Simulation summary

BEEF-vdW gives Y4Cd4Al3Ga in Imm2 (remark: doubtful: it includes the strain energy of another functional's geometry) an energy of mixing from YCdAl and YCdGa in the P63/mmc structure of -0.336 meV/atom.

BEEF-vdW predicts that Ba2SrMg(110) surface in P4mm (slab thickness = 9.0 Å) has a work function of 2.6 eV.

DFT-PBEsol gives the Zn_Tl defect in PdTl2Br2Cl4 in I4/mmm (substituted fraction x = 1/8) a substitution energy of 1.0 eV.

DFT-r2SCAN predicts that the Ti_Sc defect in LaSc2In3 in P4/mmm (substituted fraction x = 1/8) has a density of states within about 0.4 eV of the Fermi level of 0.800 states/eV per atom.

SCAN+rVV10 predicts that Y2ScAu in Imm2 (remark: doubtful: it includes the strain energy of another functional's geometry) has an energy of formation of -0.6 eV/atom.

AM05 gives the Ir_Ag defect in β-silver aluminate (substituted fraction x = 1/8) a calculated widest gap near the Fermi level of 0.482 eV and a calculated gap between filled and empty levels of 0.482 eV. When AgAlO2 (Pna21) is measured, the optical gap is 2.95 eV (at an unstated temperature, on a powder).

DFT-PBEsol predicts that the Ni_W defect in ditungsten boride (W2B) in I4/mcm (substituted fraction x = 1/16) has a density of states within about 0.4 eV of the Fermi level of 0.488 states/eV per atom.

DFT-r2SCAN predicts that BaNb5O8 in P4/m has a lattice constant a of 6.626 Å and a lattice constant c of 4.118 Å.